Simulation summary

We ran DFT-r2SCAN on Se substituting for O (next to 1 W) in wolframite-type MgWO4 (P2/c) (1 in 16) and found that its computed widest gap near the Fermi level is 2.203 eV and its computed gap between filled and empty levels is 2.203 eV. In the lab, MgWO4 (P2/c) shows an optical gap of 4.17 eV (at an unstated temperature, by ultraviolet–visible spectroscopy, on a sample made by solid-state reaction).
When the Pt_Cr defect in potassium chromium disulfide (R3m, no. 160) (1 in 7) is calculated with DFT-HSE06, the computed widest gap near the Fermi level is 1.448 eV, the computed gap between filled and empty levels is 0.771 eV, the net spin moment of the cell is 17 μB and the largest spin moment on one atom is 3.086 μB.
When the Te_Se defect (site 2 of 3) in SnPSe3 (P21/c, no. 14) (1 in 24) is calculated with r2SCAN0, the computed widest gap near the Fermi level is 3.099 eV and the computed gap between filled and empty levels is 3.099 eV. Experiment gives undoped SnPSe3 (P21/c) a band gap of 1.73 eV (single crystal).
We ran DD-RSH-CAM on Ti3GeO8 (P-4m2, no. 115) and found that its computed widest gap near the Fermi level is 4.795 eV and its computed gap between filled and empty levels is 4.795 eV.
We ran DFT-r2SCAN on MgCd3Sn2O8 (Pm) and found that its computed widest gap near the Fermi level is 1.611 eV and its computed gap between filled and empty levels is 1.611 eV.
When the Cd_Zn defect (site 1 of 4) in Zn6SeTe5 (Pmm2, no. 25) (1 in 12) is calculated with DFT-r2SCAN, the computed widest gap near the Fermi level is 1.491 eV and the computed gap between filled and empty levels is 1.491 eV.
We ran DFT-HSE06 on the Pb_Sn defect (next to 3 Ge and 1 Si) in Sn2Ge7Si7 (Pm, no. 6) (1 in 4) and found that its computed widest gap near the Fermi level is 0.316 eV and its computed gap between filled and empty levels is 0.316 eV.
When the neutral In_Ga defect in InGaAs2 (P-4m2, no. 115) (32-atom cell) is calculated with DFT-r2SCAN, the computed widest gap near the Fermi level is 0.373 eV and the computed gap between filled and empty levels is 0.373 eV. In the lab, undoped Ga0.5In0.5As (alloy, F-43m) shows a band gap of 0.81 eV.
When a neutral Na vacancy (site 1 of 2) in RbK3Na2As2 (P3m1) (32-atom cell) is calculated with DFT-HSE06, the computed widest gap near the Fermi level is 0.303 eV, the computed gap between filled and empty levels is 0.000 eV, the net spin moment of the cell is 1 μB and the largest spin moment on one atom is 0.150 μB.
We ran DFT-HSE06 on the P_S defect in Ac2SH4 (R-3m, no. 166) (1 in 7) and found that its computed widest gap near the Fermi level is 2.411 eV, its computed gap between filled and empty levels is 1.035 eV, its net spin moment of the cell is 1 μB and its largest spin moment on one atom is 0.588 μB.
We ran r2SCAN+rVV10 on the Pb_Al defect in CuZn2AlS4 (I-42m, no. 121) (1 in 5) and found that its computed widest gap near the Fermi level is 1.478 eV and its computed gap between filled and empty levels is 0.096 eV.
When P substituting for Te (next to 2 Mg and 2 Zn) in MgCdZnTe3 (Imm2) (1 in 15) is calculated with DFT (LDA), the computed widest gap near the Fermi level is 1.214 eV and the computed gap between filled and empty levels is 0.000 eV.
When the neutral As_Al defect (site 2 of 5) in Ga2Al5P5As2 (Cm, no. 8) (28-atom cell) is calculated with DFT-HSE06, the computed widest gap near the Fermi level is 0.631 eV and the computed gap between filled and empty levels is 0.531 eV.
We ran DFT-PBEsol on the P_O defect in BNbO4 (F-43m, no. 216) (1 in 16) (remark: doubtful) and found that its computed widest gap near the Fermi level is 1.481 eV.
We ran DFT (LDA) on a free-standing 2D crystal of Mo2S2SeTe and found that its computed widest gap near the Fermi level is 1.393 eV and its computed gap between filled and empty levels is 1.393 eV.
When AgCuHgSiS4 (I-4, no. 82) is calculated with DFT-PBEsol, the computed widest gap near the Fermi level is 0.387 eV and the computed gap between filled and empty levels is 0.387 eV.